Q: What does DFT-PBEsol give for Mo2VC2 in R-3m?
A: The stiffness matrix element C33 is 475.7 GPa, the stiffness matrix element C44 is 103.4 GPa, the Hill-averaged Poisson ratio is 0.304, the longitudinal acoustic velocity (polycrystalline average) is 7.657 km s⁻¹, the polycrystalline transverse sound velocity is 4.063 km s⁻¹ and the θD^el is 611.2 K.

Task: estimate the DFT (r2SCAN) result for RbAgSiBr6 in P312.
Answer: stiffness matrix element C33 12.98 GPa, stiffness matrix element C44 5.93 GPa, Hill-averaged Poisson ratio 0.362, longitudinal acoustic velocity (polycrystalline average) 2.272 km s⁻¹, polycrystalline transverse sound velocity 1.057 km s⁻¹ and θD^el 108.6 K

Q: What does DFT (r2SCAN) give for In4HgPd in P4/mmm?
A: The stiffness matrix element C33 is 69.49 GPa, the stiffness matrix element C44 is 25.32 GPa, the Hill-averaged Poisson ratio is 0.340, the longitudinal acoustic velocity (polycrystalline average) is 3.129 km s⁻¹, the polycrystalline transverse sound velocity is 1.542 km s⁻¹ and the θD^el is 178.0 K.

Q: What does DFT-PBEsol give for α-Sn4Ir?
A: The stiffness matrix element C33 is 172.5 GPa, the stiffness matrix element C44 is 51.93 GPa, the Hill-averaged Poisson ratio is 0.295, the longitudinal acoustic velocity (polycrystalline average) is 3.935 km s⁻¹, the polycrystalline transverse sound velocity is 2.122 km s⁻¹ and the θD^el is 248.3 K.
When Sn4Ir (P3121) is measured, the Debye temperature is 255 K (single crystal, calorimetric, low-temperature specific heat).

Q: What does DFT-PBEsol give for BiZnBaH in P3m1 (on the lattice of SrZnBiH)?
A: The stiffness matrix element C33 is 66.38 GPa, the stiffness matrix element C44 is 44.24 GPa, the Hill-averaged Poisson ratio is 0.241, the longitudinal acoustic velocity (polycrystalline average) is 3.701 km s⁻¹, the polycrystalline transverse sound velocity is 2.162 km s⁻¹ and the θD^el is 255.8 K.

Q: What does DFT-PBEsol give for Ta6Pd7 in R-3m (on the lattice of Ta6Ni7)?
A: The stiffness matrix element C33 is 748.6 GPa, the stiffness matrix element C44 is 106.2 GPa, the Hill-averaged Poisson ratio is 0.348, the longitudinal acoustic velocity (polycrystalline average) is 6.331 km s⁻¹, the polycrystalline transverse sound velocity is 3.056 km s⁻¹ and the θD^el is 430.2 K.

Q: What does rVV10 give for MoW2NbSe8 in P3m1?
A: The stiffness matrix element C33 is 56.75 GPa, the stiffness matrix element C44 is 12.19 GPa and the Hill-averaged Poisson ratio is 0.254.

Q: What does DFT (LDA) give for Ag2BrI in P4/mmm (on the lattice of Na2BrI)?
A: The stiffness matrix element C33 is 25.68 GPa, the stiffness matrix element C44 is 11.00 GPa, the Hill-averaged Poisson ratio is 0.400, the longitudinal acoustic velocity (polycrystalline average) is 2.183 km s⁻¹, the polycrystalline transverse sound velocity is 0.890 km s⁻¹ and the θD^el is 99.05 K.